compound, symmetry, system, functional, remark, result, experiment
Tc9Ni, "Amm2, no. 38", -, DFT-PBEsol, -, logarithmic mean energy of the phonons that couple 19.4 meV; London penetration depth without defects 57 nm; coherence length without defects 24 nm; spread of the superconducting gap over the Fermi surface 29 %; product of λ and the phonons' mean square energy 372 meV², -
Sc6WO12, R-3, temperature: 300, DFT (r2SCAN), -, lattice thermal conductivity in its best direction at 300 K by the Boltzmann equation in r2SCAN 7.37 W/(m K); mean lattice thermal conductivity with one isotope of each element at 300 K by the Boltzmann equation in r2SCAN 6.09 W/(m K); share of the heat-carrying phonons' scattering that is by four-phonon collisions at 300 K by the Boltzmann equation in r2SCAN 8.0 %; free path beyond which half of the heat is carried at 300 K by the Boltzmann equation in r2SCAN 57.1 nm; lattice thermal conductivity along a at 300 K by the Boltzmann equation in r2SCAN 5.45 W/(m K); lattice thermal conductivity along b at 300 K by the Boltzmann equation in r2SCAN 5.45 W/(m K), -
InBr3, "Fddd, no. 70", temperature: 300, Boltzmann equation in r2SCAN, -, "mean lattice thermal conductivity at 300 K by the Boltzmann equation in r2SCAN 1.04 W/(m K); lattice thermal conductivity in its worst direction at 300 K by the Boltzmann equation in r2SCAN 0.69 W/(m K); ratio of the best direction's lattice thermal conductivity to the worst's at 300 K by the Boltzmann equation in r2SCAN 1.87; mean width of the phonons, as a share of their frequency, in r2SCAN at 300 K 3.2 %; share of the lattice thermal conductivity that is tunnelling between modes in r2SCAN at 300 K 17 %", -
SiTeSe, "C2/m, no. 12", -, hybrid DFT (HSE06), -, theoretical band gap 1.5 eV, -
MnAlBO4, Pnma, -, r2SCAN+U, -, theoretical band gap 4.1 eV, -
AlTa4Te4, "Pbam, no. 55", -, rev-vdW-DF2, -, density 8.92 g/cm³; energy above competing phases 12 meV/atom; states at Fermi level 0.64 per eV per atom, -
CrB-type MnB, -, -, DFT (r2SCAN), -, shear modulus 197 GPa; Young's modulus 469 GPa, -
Ru3OsSi4, "R3, no. 146", (11-20) slab, DFT (r2SCAN), may be polar, surface energy 2.4 J/m², -
MoO3, "P6_3/mcm, no. 193", -, "r2SCAN+U, of the electrons alone, at long wavelengths", -, birefringence 0.444; refractive index 2.264, MoO3 (Pnma): refractive index = 2.3
CaPd4Te2, "P4_2/mnm, no. 136", -, DFT-PBEsol, -, shear modulus 34 GPa; Young's modulus 92 GPa, -
ordered HgAs0.5P1.5, "P2_1, no. 4", "temperature: 600, bands: hse06, carriers: holes, doping: 19", perturbation theory (r2SCAN), -, "electronic permittivity, as AMSET was given it 12.3", -
Zn2P2Se6, R-3, -, r2SCAN+rVV10, -, density 4.86 g/cm³; energy above competing phases -14 meV/atom; cohesive energy 3.05 eV/atom, -
Al2GeAs, "P-4m2, no. 115", -, DFT (r2SCAN), -, root-mean-square Fermi velocity 8.61 10⁵ m/s; plasma frequency along a 5.09 eV; plasma frequency along b 5.09 eV; plasma frequency along c 1.50 eV, -
SrYbHf2O6, "Pmn2_1, no. 31", -, hybrid DFT (HSE06), -, theoretical least direct gap 2.27 eV; theoretical band gap with spin-orbit coupling 1.63 eV, -
Ga2GeSe, "P-4m2, no. 115", -, G₀W₀@r2SCAN, -, "complexity factor of the electrons by G0W0 1; electron mass by G0W0, in the lightest direction 0.09 mₑ; electron mass by G0W0, in the heaviest direction 0.19 mₑ; assured complexity factor of the electrons by G0W0 1; assured density-of-states mass of the electrons by G0W0 0.10 mₑ", -
Ba4Pt, R-3m, -, r2SCAN+rVV10, -, net magnetic moment 0.0 μB per atom, -
Ni2FeF6, P21/c, -, r2SCAN+U, -, free path beyond which half of the heat is carried at 300 K by the Boltzmann equation in r2SCAN+U 23.5 nm; share of the heat-carrying phonons' scattering that is by four-phonon collisions at 300 K by the Boltzmann equation in r2SCAN+U 9.0 %, -
NaCuO, I4/mmm, temperature: 300, Boltzmann equation in r2SCAN+U, -, "mean lattice thermal conductivity in r2SCAN+U at 300 K 5.35 W/(m K); lattice thermal conductivity in its worst direction at 300 K by the Boltzmann equation in r2SCAN+U 5.30 W/(m K); ratio of the best direction's lattice thermal conductivity to the worst's at 300 K by the Boltzmann equation in r2SCAN+U 1.01; mean width of the phonons, as a share of their frequency, at 300 K by the Boltzmann equation in r2SCAN+U 1.70 %; share of the lattice thermal conductivity that is tunnelling between modes at 300 K by the Boltzmann equation in r2SCAN+U 5.00 %", -
HfZn2Al, "P4/mmm, no. 123", (111) slab, DFT-PBEsol, -, surface energy 1.9 J/m², -
alpha-SnSe, Pnma, -, r2SCAN+rVV10, -, density 6.10 g/cm³; energy above competing phases 5 meV/atom; cohesive energy 3.56 eV/atom, "density = 6.18 g/cm³ (orthorhombic distorted rock salt, 300 K), cohesive energy = 619 kJ/mol (heats of formation)"
TaNbVIr3Ge3, "Imm2, no. 44", -, DFT (r2SCAN), -, volume 17 Å³ per atom, -
PbPtSe3, "Pnma, no. 62", "temperature: 600, bands: hse06, carriers: electrons, doping: 19", r2SCAN's bands fitted to HSE06's (with spin-orbit coupling), -, "band gap of the bands used, in HSE06 with spin-orbit coupling 0.47 eV", -
Ca3LaO4, "Pm-3m, no. 221", -, DFT (r2SCAN), -, net magnetic moment 0.0 μB per atom, -
Mg2AlO2(BO3), "Pbam, no. 55", -, DFT (r2SCAN), -, volume 9 Å³ per atom, -
Na3Se4, "Pm, no. 6", -, r2SCAN+rVV10, -, volume 25 Å³ per atom, -
Mn3Si, "Pm-3m, no. 221", -, DFT (r2SCAN), -, largest atomic moment 3.36 μB; magnetisation 0.37 T; size of the spin polarisation at Fermi level 4 %; lead of parallel spins over the best other order -119 meV per magnetic atom, "Mn3Si (DO3, Fm-3m): ordered moment = 0.19 μB (for Mn, A,C site)"
Mg8Ni3Mn2O13, "P-1, no. 2", -, r2SCAN+U, -, density 4.62 g/cm³; energy above competing phases 20 meV/atom, -
Y3AgCuAuTe6, P3m1, -, Boltzmann equation in r2SCAN, -, "mean width of the phonons, as a share of their frequency, at 300 K by the Boltzmann equation in r2SCAN 8.54 %", -
SnTe, "P6_3mc, no. 186", -, r2SCAN+rVV10, -, bulk modulus 30 GPa, SnTe (Fm-3m): bulk modulus = 37.8 GPa (isotropic average of measured elastic constants)
LaHfN2, "Fd-3m, no. 227", -, DFT (r2SCAN), -, contrast of the reflectance between polarisations at 633 nm 0 points; mean ε2 of the transitions between bands from 800 to 2500 nm 16.5; mean absorption of a small sphere in water from 700 to 1350 nm 11.3 μm² per μm³; mean absorption of a small sphere in water from 400 to 700 nm 28.4 μm² per μm³, -
Cs2KSb, "F-43m, no. 216", -, "HSE06 with spin-orbit coupling where it matters, averaged at 300 K", -, mean hole mass in HSE06 0.98 mₑ, -
Ca2HfSnN4, "R-3m, no. 166", -, r2SCAN+rVV10, -, net magnetic moment 0.0 μB per atom, -